In2AlN3 (space group P-3m1) was studied in GW (G0W0 from PBE), where its calculated smallest direct gap equals 1.565 eV. Within PBE, Pb2ZrHfO6 (space group Pmm2) is found to have an electron effective mass of 0.32 m_e. Within PET-OMat-S (machine-learned potential), zinc-blende CdSe (space group F-43m) (+1.5% biaxial strain in the (111) plane, other dimensions held) (remark: without LO-TO splitting) is found to have a highest zone-center phonon of 148 cm-1. Experiment gives unstrained CdSe (zincblende, F-43m) a zone-centre TO phonon of 169 cm⁻¹ (300 K). zinc-blende aluminium phosphide (space group #216) (-4.5% uniaxial strain along [110]) was studied in PET-OMat-S (machine-learned potential), where its lowest optical phonon at the zone centre (negative if imaginary) equals 430.6 cm⁻¹. NbNO (space group I41md) (at 16 GPa) was studied in GW (G0W0 from PBEsol), where its calculated smallest direct gap equals 2.187 eV. In the lab, NbNO (P21/c) shows a band gap of 2.1 eV (film). trigonal TaCr4CN4 (space group #156) was studied in MACE-MPA-0 (machine-learned potential), where its lowest optical phonon at the zone centre (negative if imaginary) equals 75.36 cm⁻¹. Within PET-MAD-S 1.6 (machine-learned potential), TaWN2 (space group Imm2) (+0.5% biaxial strain in the (001) plane) is found to have a volume of 11 Å³/atom. monoclinic GeSi3O8 (space group #5) (+2.4% uniaxial strain along [010], other dimensions held) was studied in AM05, where its calculated band gap equals 4.5 eV. monoclinic Sn3SiO8 (space group #12) (+1% biaxial strain in the (001) plane) was studied in PBE, where its calculated smallest direct gap equals 1.317 eV. Within PBE, tetragonal Sr2ZrHfO6 (space group #87) is found to have a formation energy of -3.4 eV/atom. trigonal Mo2SSe2Te (space group #156) (+0.5% biaxial strain in the (0001) plane) was studied in rev-vdW-DF2, where its electron effective mass equals 0.68 m_e. Within MACE-MPA-0 (machine-learned potential), trigonal lanthanum lutetium oxide (LaLuO3) (space group #156) (+1.2% biaxial strain in the (0001) plane) is found to have an energy relative to the unstrained cell of 3.079 meV/atom and a mean in-plane stress, positive in tension of 2.748 GPa.